DFT results

tetragonal GaNb2Rh4Zn (No. 123) by r²SCAN → magnetic moment per atom 0.00 μB per atom
TlCuS (P4/nmm) by r²SCAN+rVV10 → E_compound − E_competing phases 19 meV atom⁻¹
tetragonal F2IKRb (No. 139) by DD-RSH-CAM with spin-orbit coupling → calculated electronic band gap 3.98 eV
triclinic CoMn2O6Ta (No. 1) by r²SCAN → calculated electronic band gap 0.28 eV
trigonal F3Ni (No. 150) by r²SCAN+U → volume 11.4 Å^3/atom
hexagonal BaNaO6Ta2 (No. 194) by r²SCAN → crystal density 7.57 g/cm³, E_compound − E_competing phases 66 meV atom⁻¹, E_coh 6.58 eV per atom, total density of states (TDOS) at E_F 0.19 per eV per atom
Heusler Co2MnTi (No. 225), transition: Curie by r²SCAN linear response → Curie-Weiss temperature from linear response 1031 K, energy width of the spin-wave dispersion from a linear-response (LR) calculation 1084 meV
cubic CoMn2Rh (No. 225), transition: Curie by PBE linear response → Curie-Weiss temperature from linear response 399 K, energy width of the spin-wave dispersion from a linear-response (LR) calculation 472 meV
cubic F6K2MgNb (No. 225) by r²SCAN → crystal density 3.55 g/cm³, E_compound − E_competing phases 182 meV atom⁻¹, E_coh 4.59 eV per atom
tetragonal AgBe2InTe4 (No. 82) by r²SCAN with spin-orbit coupling → spin-orbit split-off energy Δ_SO (r2SCAN) 0.739 eV, spin splitting at the top of the valence band with the r2SCAN meta-GGA 5 meV, r2SCAN Rashba coefficient α_R at the valence band maximum 0.22 eV Å, single-axis spin fraction at the valence band edge in r²SCAN 50 %, r2SCAN overall share of valence-band-edge spins along a single axis 50 %
orthorhombic Bi3Cl4EuO4 (No. 25) by the free ion's multiplets → 300 K effective moment of the f-block ion in the free-ion limit 3.1 μ_B
tetragonal As2Ge5Mg (No. 115) by rev-vdW-DF2 → magnetic moment per atom 0.00 μB per atom
tetragonal Te4Ti5 (No. 87) by r²SCAN+rVV10 → volume 21.8 Å^3/atom; vs observed: volume 21.65 Å³/atom (diffraction)
orthorhombic Co2O5P (No. 74) by r²SCAN+U → volume 10.8 Å^3/atom
orthorhombic BCoNb (No. 62), spin-unpolarized by r²SCAN → calculated electronic band gap 0.00 eV
cubic CoCuMnSn (No. 216) by r²SCAN → magnetic moment per atom 0.00 μB per atom